Simulation summary

With HSE06, we obtain for ordered Mg₀.₂₅Cd₀.₂₅Zn₀.₅Se₀.₂₅S₀.₇₅ (space group Cm) a calculated bandgap energy of 2.3 eV.

With rVV10, we obtain for a nanosheet of Al₂MgSe₄ (space group R3̄m) (1 layer) a calculated bandgap energy of 1.1 eV.

Calculations on the (010) BiLuO₄ surface (space group C2/c) (10.9 Å film) with HSE06 yield a calculated bandgap energy of 2.5 eV.

With r²SCAN+D3(BJ), we obtain for ordered Al₀.₅Ga₀.₅SI (space group Pc) a calculated bandgap energy of 1.6 eV.

With r²SCAN+SOC, we obtain for the (110) AgBa₅ surface (space group P4/mmm) (11.7 Å film) a calculated bandgap energy of 0.0 eV.

With vdW-DF-cx, we obtain for AgS2 (space group Pa-3) a calculated bandgap energy of 0.0 eV.

With HSE06, we obtain for the (100) Au₂Ni₄Sn₇ surface (space group C2/m) (6.6 Å film) a calculated bandgap energy of 0.0 eV.

With HSE06, we obtain for the (110) BaIn₃Sr₂ surface (space group P4/mmm) (8.6 Å film) a calculated bandgap energy of 0.0 eV.

With HISS, we obtain for Ta5W2 (space group R-3m) a calculated bandgap energy of 0.0 eV.

Calculations on the (010) ordered In₀.₂₅Al₀.₇₅P surface (space group Cm) (9.8 Å film) with HSE06 yield a calculated bandgap energy of 2.4 eV.

With PBEsol+DMFT, we obtain for a (101) film of Mn2Co4Ga2C (about 8 Å thick (on the ordered crystal's own axes), with Rh for the outermost Co) a calculated bandgap energy of 0.0 eV.

With HSE06, we obtain for the (110) CoScZr₂ surface (space group Pnma) (7.6 Å film) a calculated bandgap energy of 0.0 eV.

Calculations on the (001) surface of rock-salt AgCl (space group Fm-3m) (10.9 Å film) with TPSS yield a calculated bandgap energy of 1.2 eV. As measured, bulk AgCl (Fm-3m) has a band gap of 3.0 eV.

With SCAN, we obtain for Hf₂PtRe (space group Cmmm) a calculated bandgap energy of 0.0 eV.

Calculations on ordered Na₀.₅Li₀.₅CaTlSn (space group P4̄m2) with r²SCAN+D3(BJ)-ATM (remark: doubtful: the gap is so narrow that the bands may be crossed or inverted) yield a calculated bandgap energy of 0.1 eV.

Calculations on the (001) surface of La2Pd2Au3 (space group C2/m) (6.7 Å film) with HSE06 yield a calculated bandgap energy of 0.0 eV.